DFT results

1. ZrPt27Au17B6 (P3m1), (0001) face, slab: large: RPBE (remark: relaxed again to a volume 9% larger than its try's) RPBE-calculated carbon adsorption energy ΔE_C* 4.48 eV, RPBE adsorption energy of CH3 1.20 eV, RPBE-calculated ΔE_ads(C) − ΔE_ads(CH3) 3.27 eV
2. Cu17GaP9 (I-4m2): DFT (r2SCAN) average volume per atom 13.7 Å3/atom
3. Ca6ZrO8 (Fmmm): DFT (r2SCAN) bulk modulus 114 GPa
4. NaNd3Al2O8 (Amm2): DFT (r2SCAN) rigidity modulus 98 GPa, Young's modulus 246 GPa
5. Fe3Co8Ni12B6 (Fm-3m), (1 1 1) face: RPBE RPBE-calculated hydrogen adsorption energy ΔE_H* -0.48 eV, RPBE adsorption energy of OH -0.34 eV, RPBE-calculated ΔE_ads(H) − ΔE_ads(OH) -0.14 eV
6. Sc4P3 (I-43d): DFT (r2SCAN) bulk modulus 105 GPa
7. Zr9Ta3Pd32Al14 (P4mm), interstitial C atom (C_{i}): DFT (r2SCAN) binding energy of an extra carbon atom to the host lattice 1.95 eV, ΔV on adding one C atom 0.9 Å^3, C-induced change in net cell magnetic moment (one atom added) 0.00 μ_B
8. Cd3Zn2TeSe4 (Imm2): r²SCAN+rVV10 average volume per atom 26.8 Å3/atom
9. SmNiSn (Pnma), (1 0 1) face: DFT (r2SCAN) (remark: on (101), nearest to Ni and Sm) r2SCAN final-state (FS) energy of CH4 split into neighbouring adsorbates 0.03 eV
10. Pb4Zr3TiO12 (Pm), (0 1 0) face: DFT (r2SCAN) surface formation energy 1.24 J m-2
11. GdNi3 (P3m1): DFT (r2SCAN) average volume per atom 14.3 Å3/atom [experiment: GdNi3 (R-3m): volume = 14.70 Å³/atom (diffraction)]
12. Cd3TeS2 (Fdd2): r²SCAN+rVV10 calculated bandgap energy 1.18 eV
13. Ir (Cm): DFT (r2SCAN) net magnetic moment μ 0.00 μB/atom
14. Ce4FeCo3Si4 (P-42m): DFT (r2SCAN) bulk modulus 68 GPa
15. Fe3CuAl4 (P1): DFT (r2SCAN) average volume per atom 12.8 Å3/atom
16. Rb4Mo14N21 (P-6): DFT (r2SCAN) rigidity modulus 59 GPa, Young's modulus 157 GPa
17. Sc2Rh3Al9 (C2/c), (10-1) surface: DFT (r2SCAN) vacuum work function 3.89 eV
18. ZrTi2N3 (Fddd): DFT (r2SCAN) crystal density 6.09 g/cm^3, formation energy ΔE_cp relative to the most competing phases 54 meV/atom, cohesive energy E_c 6.80 eV atom⁻¹, density of states at the Fermi energy 0.41 per eV per atom
19. SrY3O5 (Cmcm): r²SCAN+rVV10 crystal density 5.48 g/cm^3, formation energy ΔE_cp relative to the most competing phases 97 meV/atom, cohesive energy E_c 6.76 eV atom⁻¹, density of states at the Fermi energy 0.20 per eV per atom
20. WCrSn (P4/nmm): DFT (r2SCAN) ΔE_f 0.26 eV atom⁻¹
21. Mo2Os2N (P63/mmc): DFT (r2SCAN) average volume per atom 12.7 Å3/atom
22. MgZn2Be2Te5 (C2), interstitial H atom (H_{i}): the study of a defect in HSE06 (with r²SCAN's lattice and size correction) donor level below the CBM (HSE06) 1.92 eV, HSE06 defect acceptor level above the VBM 0.99 eV, deepest defect transition level measured from the nearer of the VBM and CBM (HSE06) 0.99 eV, HSE06 defect formation energy of interstitial hydrogen in the +1 charge state (Fermi level at the VBM, H2 gas reservoir) 1.04 eV
23. CdZnSn2O6 (P-1): DFT (r2SCAN) net magnetic moment μ 0.00 μB/atom
24. Na23Sb7S32 (C2): DFT (r2SCAN) average volume per atom 24.2 Å3/atom